crystal & space group & system & measured & theory & remark & calculated bandgap energy [eV] \\
\hline
ZnRbBr$_3$ & P6$_3$/mmc, hexagonal & - & - & GGA-PBE & - & 3.11 \\
ordered Ga$_{0.5}$Al$_{0.5}$As$_{0.75}$P$_{0.25}$ & Fmm2, orthorhombic & - & - & GW (G0W0 from PBE) & - & 1.74 \\
SnSSe & P3m1, trigonal & freestanding sheet, layer count 2 & SnSSe (alloy, P-3m1): band gap 1.59 eV (nanostructure, diffuse reflectance) & LDA (VWN) & - & 0.65 \\
GaAl$_2$In$_3$N$_6$ & P31m, trigonal & - & - & AM05 & - & 0.89 \\
ordered MoSSe$_{0.5}$Te$_{0.5}$ & Cm, monoclinic & freestanding sheet, layer count 2 & - & DFT-LDA & - & 0.38 \\
HfCaO$_2$F$_2$ & R3m, rhombohedral & - & - & HSE06@PBE & - & 6.55 \\
Y$_2$O$_2$Se & I4/mmm, tetragonal & - & - & HSE & - & 2.97 \\
VGaPb$_2$O$_6$ & P4/mmm, tetragonal & - & - & optB86b-vdW & - & 0.00 \\
CuCl & P4$_2$/ncm, tetragonal & freestanding sheet, layer number N = 1 & bulk CuCl (zincblende, F-43m): band gap 3.43 eV (direct, Gamma6-Gamma7) & HSE & - & 4.10 \\
Al$_3$P$_2$As & - & thin (100)-oriented layer, ~8 Å thick ({110} of the parent cubic lattice), outermost As replaced by Sb & - & HSE & - & 1.92 \\
(110)-oriented chalcopyrite GaAgSe$_2$ surface & - & slab thickness = 8.6 Å & bulk GaAgSe2 (I-42d): band gap 1.8 eV & HSE06@PBE & - & 2.21 \\
(0001)-oriented hcp Cu surface & - & slab thickness = 10.3 Å & bulk Cu (Fm-3m): band gap 0 eV (a metal, no gap) & PBE+D3 & - & 0.00 \\
ordered In$_{0.5}$Ga$_{0.5}$S$_{0.5}$Se$_{0.5}$ & P3m1, trigonal & freestanding sheet, layer number N = 1 & - & HSE06@PBE & - & 2.17 \\
(001)-oriented α-cristobalite SiO$_2$ surface & - & slab thickness = 8.5 Å & bulk SiO2 (phase not stated): band gap 9.0 eV (300 K) & HSE06@PBE & - & 5.70 \\
Zr$_6$C$_2$PN & R3, rhombohedral & - & - & optB88-vdW & - & 0.00 \\
InCdAg & Fmmm, orthorhombic & - & - & AM05 & - & 0.00 \\
(100)-oriented AlKF$_4$ surface & I$\bar{4}$m2, tetragonal & slab thickness = 11.0 Å & - & GGA-PBE & - & 6.16 \\
(11$\bar{2}$0)-oriented BiSb surface & R3m, rhombohedral & slab thickness = 6.6 Å & - & HSE & doubtful: the step to a band edge, which was taken from another method's bands, may not hold here & 0.48 \\
1T-CrTe$_2$ & - & freestanding sheet, layer count 4 & - & DFT-LDA & - & 0.00 \\
Ti3W2Si3 & P63/mcm & - & - & PW91 & - & 0.00 \\
MgSeO4 & Cmcm & - & - & GGA-PBE & - & 2.97 \\
Cs2SiF6 & Fm-3m & - & - & AM05 & - & 7.38 \\
TeSe & C2 & - & Se0.5Te0.5 (alloy, P3121): optical gap 0.75 eV (approximate, nominal composition, optical absorption) & HSE06@PBE & - & 0.48 \\
(11$\bar{2}$0)-oriented VTaC$_2$ surface & R$\bar{3}$m, rhombohedral & slab thickness = 7.7 Å & - & BLYP & - & 0.00 \\
rock-salt RbH & Fm-3m & (110) surface, 12.6 Å film & bulk RbH (Fm-3m): optical gap 4.91 eV (at an unstated temperature, by optical transmission) & r2SCAN+rVV10 & - & 2.77 \\
GaAlAs2 & Pmn21 & (100) surface, 8.1 Å film & - & HSE & - & 2.23 \\
delta-GaSe & - & freestanding sheet, layer number N = 1 & GaSe (P63mc): band gap 2.3 eV (film, 3 layers, 77 K, scanning tunnelling spectroscopy) & PBE0@PBE & - & 3.55 \\
(110)-oriented SrH$_2$ surface & Fm$\bar{3}$m, cubic & slab thickness = 8.3 Å & - & HSE & - & 2.61 \\
(11$\bar{2}$0)-oriented ordered Cd$_{0.5}$Hg$_{0.5}$S$_{0.5}$Se$_{0.5}$ surface & R3m, rhombohedral & slab thickness = 8.6 Å & - & HSE & - & 1.82 \\
ordered ZnTe$_{0.5}$S$_{0.5}$ & P$\bar{4}$m2, tetragonal & - & ZnTe0.5S0.5 (alloy): band gap 2.36 eV & HSE & - & 1.95 \\
ordered In$_{0.5}$Ga$_{0.5}$S & Pmn2$_1$, orthorhombic & - & - & r²SCAN & doubtful: it relaxed to a cell whose proportions differ from the given one's by over 8% & 2.32 \\
Ag$_6$TlKSe$_4$ & Cm, monoclinic & - & - & GGA-PBE & - & 0.39 \\